DFT results

formula; symmetry; case; functional; remark; volume per atom [Å³/atom]; lab value
Sn4Ge7Si; #156; (0001) in-plane biaxial strain of -2%; hybrid DFT (HSE06); -; 26; -
MgCu4S3Te2; R3m; -; DFT-PBEsol; -; 20; -
NaK3Cs2H4F2; #5; (001) in-plane biaxial strain of +1%; DFT (r2SCAN); -; 24; -
TaNbWMo; I4/mmm; -1.5% biaxial strain in the (001) plane; r2SCAN+SOC; -; 16; -
SnSiS4; #82; -; DFT-PBEsol; -; 25; -
Cd4Au; #139; -; MACE-MPA-0 (machine-learned potential); -; 21; -
TaCa2NaO5; #71; -; hybrid DFT (HSE06); -; 14; -
MoZrS4; #6; -; DFT (LDA); -; 18; -
Ga3InAu4Hf4; #215; under 3 GPa; DFT-PBEsol; -; 20; -
In2SiS; I-42d; -; PET-MAD-S 1.6 (machine-learned potential); -; 27; -
AgRuCo; #107; -; BEEF-vdW; doubtful; 14; -
InSb-IV; Cmcm; -1.2% uniaxial strain along [100]; PET-OMat-S (machine-learned potential); -; 29; unstrained InSb (F-43m): volume 34.12 Å³/atom (diffraction)
BaCaPt2O6; Amm2; -; DFT (r2SCAN); -; 13; -
Al3PSb2; #119; (110) in-plane biaxial strain of +1%; vdW-DF-C09; -; 27; -
ScNiCuZn; F-43m; -; BEEF-vdW; -; 15; -
2H-ZnSe; -; uniaxial strain ∥ [1-100]: +1%; Stillinger-Weber (force field); -; 23; unstrained ZnSe (P63mc): volume 22.39 Å³/atom (diffraction)
CdAl2Te4; P-42m; -; DFT-PBEsol; -; 32; -
Cd8Se3Te5; #156; -; PET-OMAD-S (machine-learned potential); -; 32; -
PdLaSi; #187; -; BEEF-vdW; -; 23; -
Cu2BeSiS4; #121; -; PET-MAD-S 1.6 (machine-learned potential); -; 17; -
AlAgTa2; #139; -; DFT (r2SCAN); -; 17; -
Sn2Mg2P3Sb; #5; -; DFT-PBEsol; -; 27; -
RhHgTlI6; #149; -; r2SCAN+D3(BJ)-ATM+SOC; -; 38; -
YCuAl; C2/m; -; DFT-PBEsol; -; 19; -